Calculations on a F atom occupying an O lattice site (F_O) (next to 3 Cd and 1 Zn) in rhombohedral CdZnO₂ in R3m, no. 160 (substituted fraction x = 1/14) with DFT-r2SCAN yield a lattice parameter a of 3.373 Å, a cell length c of 17.24 Å, a ⟨dNN⟩ (dopant site, 4-fold coordination) of 2.259 Å and a relative change in volume per atom of 0.856 %. With DFT-PBEsol, we obtain for TlAlPAs in P3m1 an average volume per atom of 24.8 Å³/atom. Calculations on the (112̄0) surface plane of hexagonal Cr₂AsSb in P6̄m2, no. 187 (film thickness 7.6 Å) with DFT-PBE yield a magnetic moment of 1.45 μ_B/atom. Calculations on hexagonal Pb₃Sn in P6₃/mmc, no. 194 with DFT-PBEsol yield a lattice parameter a of 6.976 Å, a cell length c of 5.501 Å, a theoretical density of 10.60 g/cc, an average nearest-neighbor distance of 3.393 Å and a shortest nearest-neighbor distance of 3.393 Å. With PET-MAD-S 1.6 (machine-learned potential), we obtain for monoclinic W₆C₅ in C2/m, no. 12 an average volume per atom of 10.8 Å³/atom. With SevenNet-l3i5 (machine-learned potential), we obtain for an Al atom occupying a Sn lattice site (Al_Sn) in rhombohedral Ge₃Sn₃N₈ in R3̄m, no. 166 (substituted fraction x = 1/6) a ΔE_sub of -2.99 eV. With DFT-PBEsol, we obtain for the (001) surface plane of monoclinic LiScTe₄ in P2₁/c, no. 14 (film thickness 10.4 Å) an electron affinity of 4.47 eV. Experimentally, CuCrS2 (R3m) has a = 3.47, c = 18.632 Å (trigonal layered R3m, ceramic, 300 K, powder XRD). Calculations on rhombohedral CuCrS₂ in R3m, no. 160 with DFT-PBE yield a lattice parameter a of 3.524 Å and a cell length c of 18.38 Å. Calculations on monoclinic Pd₂Ni₃ in C2/m, no. 12 with DFT-PBE yield a magnetic moment of 0.55 μ_B/atom. Calculations on a neutral In vacancy in CuZn2InSe4 in I-42m (32-atom cell, from the pure elements) with DFT-PBEsol yield a formation energy of 3.05 eV. With PET-MAD-S 1.6 (machine-learned potential), we obtain for a B atom occupying a N lattice site (B_N) in hexagonal ZrN in P6₃/mmc, no. 194 (doped at 1 in 18, biaxially strained by +0.8% in the (0001) plane) a ΔE_sub of 3.03 eV. Calculations on a Ge atom occupying an In lattice site (Ge_In) (next to 2 As and 2 Sb) in monoclinic In₂Ga₃AsSb₄ in Cm, no. 8 (16.7% Ge-doped) with DFT-r2SCAN yield a lattice parameter a of 14.53 Å, a lattice parameter b of 4.408 Å, a cell length c of 10.72 Å, a ⟨dNN⟩ (dopant site, 4-fold coordination) of 2.640 Å and a relative change in volume per atom of -0.041 %. With r2SCAN+rVV10, we obtain for the (001) surface plane of CrB-type SrSi (film thickness 10.1 Å) (remark: doubtful: it includes the strain energy of another functional's geometry) a specific surface energy of 0.78 J/m^2. With DFT-PBEsol, we obtain for trigonal HfZr₂Ti₃N₆ in P3m1, no. 156 a density of electronic states g(E) within roughly 0.4 eV on either side of the Fermi level of 0.364 states/eV per atom. With PET-OMat-S (machine-learned potential), we obtain for a neutral Mo-on-Pt antisite defect (Mo_Pt) in cubic Mo₆AlPt in Pm3̄, no. 200 (32-atom simulation cell, with respect to the elemental phases) a formation energy of 0.66 eV. Calculations on the (010) surface of ScAlN2 in Pna21 (13.7 Å film) with DFT (LDA) yield an ionization energy of 4.73 eV. With vdW-DF-cx, we obtain for the (111) surface plane of fluorite-type CoSi₂ (film thickness 15.3 Å) a density of electronic states g(E) within roughly 0.2 eV on either side of the Fermi level of 0.466 states/eV per atom. With r2SCAN+D3(BJ), we obtain for a 2D sheet of orthorhombic As in Cmce, no. 64 (N = 2 layers) a cleaving energy of 0.48 J/m^2. Calculations on the (010) surface plane of orthorhombic Hf₄CN in Cmmm, no. 65 (film thickness 15.1 Å) with DFT-PBEsol yield a specific surface energy of 2.34 J/m^2. Calculations on trigonal Ga₄TeSeS₂ in P3m1, no. 156 with PET-OMAD-S+D3(BJ) (machine-learned potential) yield an average volume per atom of 22.6 Å³/atom. Calculations on the (110) surface plane of tetragonal TiVFe₂ in P4/mmm, no. 123 (film thickness 6.1 Å) with DFT-PBEsol yield an average nearest-neighbor distance of 2.411 Å, a slab thickness d between the centres of the outermost atoms of 4.362 Å and a shortest nearest-neighbor distance of 2.318 Å. With DFT-PBE, we obtain for a slab cut parallel to the (100) plane of ZrO₂ (approx. thickness 9 Å, Sn instead of the outermost Zr) an electron affinity of 5.11 eV. Calculations on a Mg atom occupying an In lattice site (Mg_In) in CuAu-ordered InGaP₂ in P4̄m2, no. 115 (substituted fraction x = 1/8) with DFT-PBE yield a lattice parameter a of 4.024 Å, a cell length c of 5.781 Å, a ⟨dNN⟩ (dopant site, 4-fold coordination) of 2.512 Å and a relative change in volume per atom of -0.564 %. Experimentally, Al2O3 (phase not stated) has a mean surface energy of 0.905 J/m² (face). With PBE+D3(BJ), we obtain for the (100) surface plane of theta-Al₂O₃ in C2/m, no. 12 (film thickness 11.5 Å) (remark: doubtful: it includes the strain energy of another functional's geometry) a specific surface energy of 1.02 J/m^2. Experimentally, bulk Ga2O3 (β, monoclinic, C2/m) has a smallest direct gap of 4.76 eV. Calculations on the (100) surface plane of monoclinic Ga₂O₃ (film thickness 18.2 Å) with PBE0@PBE yield a theoretical direct band gap of 4.436 eV. With DFT-PBEsol, we obtain for the (001) surface of NaSbO2 in C2/c (10.9 Å film) an ionization energy of 4.75 eV. With DFT-r2SCAN, we obtain for the (112̄0) surface plane of rhombohedral Sc₃InN₄ in R3̄m, no. 166 (film thickness 4.8 Å) an electron work function of 3.58 eV. Calculations on the (112̄0) surface plane of trigonal HgZnSe₂ in P3m1, no. 156 (film thickness 4.2 Å) with PBE+D3(BJ) yield an electron affinity of 3.89 eV. With DFT (LDA), we obtain for Al2TaNbO8 in Cm an average volume per atom of 11.5 Å³/atom. Calculations on the neutral Si self-interstitial (Siᵢ) in trigonal GeSiCSn in P3m1, no. 156 (supercell size: 36 atoms) with DFT-PBEsol yield a density of electronic states g(E) within roughly 0.4 eV on either side of the Fermi level of 0.162 states/eV per atom. Calculations on a slab cut parallel to the (112̄0) plane of Al₄PAs₂Sb (roughly 8 angstroms thick, using the ordered phase's crystallographic axes) with PBE0@PBE yield an electron affinity of 3.65 eV. With PET-OMAD-S (machine-learned potential), we obtain for the (111) surface of Cu2O in Pn-3m (9.8 Å film) a specific surface energy of 0.85 J/m^2.